DFT-LDA gives HfRuI6 (P-31m) a shear modulus (Hill average) of 10.84 GPa, a Young's modulus (Hill average) of 26.72 GPa, an elastic constant C11 of 27.36 GPa, an elastic constant C12 of 6.59 GPa and an elastic constant C13 of 9.73 GPa.
HSEsol predicts that Pt3TeSSe4 (P3m1) has a density of states within about 0.2 eV of the Fermi level of 0.129 states/eV per atom.
optPBE-vdW predicts that Tl$_{2}$SBr$_{6}$ (No. 225) has a volume of 31.4 Å³/atom.
r²SCAN gives LaY2AlC (P4/mmm) a bulk modulus of 71 GPa.
r2SCANh+SOC predicts that SrPtTeO6 (P312) (-1.5% biaxial strain in the (0001) plane) has a computed smallest direct gap of 3.746 eV.
GGA-PBEsol gives Y2PdCd (P4/mmm) a density of states within about 0.2 eV of the Fermi level of 0.620 states/eV per atom, a mean Fermi velocity of 4.688 10⁵ m/s, a shear modulus (Hill average) of 29.75 GPa, a Young's modulus (Hill average) of 79.07 GPa, an elastic constant C11 of 115.4 GPa and an elastic constant C12 of 59.53 GPa.
HISS predicts that Hg7Se3Te4 (R3m) has a volume of 32.1 Å³/atom.
r²SCAN gives FePt (No. 129) (remark: doubtful: it relaxed to a cell whose proportions differ from the given one's by over 8%; without LO-TO splitting) a top optical phonon of 268 cm-1.
DFT-LDA predicts that Ba$_{2}$Sr$_{2}$Bi$_{2}$O (No. 139) has a computed band gap of 0.56 eV.
TPSS gives Ti2Pt2GeSi (P-4m2) (+2.4% biaxial strain in the (001) plane) a volume of 17.5 Å³/atom.
DFT-LDA predicts that LiZrRhSn (No. 216) ((001) plane strained biaxially by -2.25%, remaining dimensions unchanged) has an energy relative to the unstrained cell of 17.74 meV/atom and a mean in-plane stress, positive in tension of -8.279 GPa.
vdW-DF-cx predicts that Nb (No. 229) (+2% (001) biaxial strain) has a volume of 17.9 Å³/atom. Experiment gives unstrained Nb (Im-3m) a volume of 18.07 Å³/atom (diffraction).
r²SCAN predicts that MgLuZn (No. 189) has a lowest optical phonon at the zone centre (negative if imaginary) of 73.84 cm⁻¹.
r2SCAN+D3(BJ) predicts that ZrSe5 (Cmcm) (-0.8% uniaxial strain along [001]) (remark: doubtful) has a lowest optical phonon at the zone centre (negative if imaginary) of -59.14 cm⁻¹.
HSE gives Zn5S4Te (R3m) (at 3 GPa) a computed smallest direct gap of 1.230 eV.
DFT-LDA predicts that BaAl2ZrO6 (P-3m1) (on the lattice of PbAl2ZrO6) has a computed band gap of 1.92 eV.
optB88-vdW predicts that Cs$_{2}$K$_{2}$Mg$_{4}$SbAs$_{3}$ (No. 107) (-1.5% (001) biaxial strain) has a computed band gap of 0.94 eV.
r²SCAN predicts that Ga$_{5}$AlP$_{6}$ (No. 21) has a density of 3.825 g/cm³, a mean distance to the nearest neighbour of 2.362 Å, a lattice constant a of 5.457 Å, a lattice constant b of 16.37 Å, a lattice constant c of 5.457 Å and a mean distance from the P site to its 4 nearest neighbours of 2.363 Å.
WC gives RbNaCu2Se2 (P-3m1) a computed smallest direct gap of 0.211 eV.
HSE predicts that wurtzite-derived Zn$_{2}$PN$_{3}$ ((010) plane strained biaxially by +2%, remaining dimensions unchanged) has a computed smallest direct gap of 4.676 eV.
GGA-PBEsol predicts that KMgSbCl$_{6}$ (No. 149) has an energy of formation of -1.52 eV/atom.
r2SCAN+D3(BJ) predicts that Si$_{2}$Te$_{3}$S (No. 8) has a mean distance from S to its 2 nearest neighbours of 2.155 Å and a mean distance from Te to its 2 nearest neighbours of 2.514 Å.
r²SCAN predicts that Ba$_{2}$Ag$_{2}$SnAs (No. 187) has a density of 6.211 g/cm³, a mean distance to the nearest neighbour of 2.976 Å, a lattice constant a of 4.694 Å, a lattice constant c of 9.584 Å and a mean distance from the Ag site to its 3 nearest neighbours of 2.710 Å.
MACE-MPA-0 (machine-learned potential) predicts that PdSn$_{2}$ (No. 225) has a volume of 23.8 Å³/atom. When PdSn2 (I41/acd) is measured, the volume is 21.37 Å³/atom (diffraction).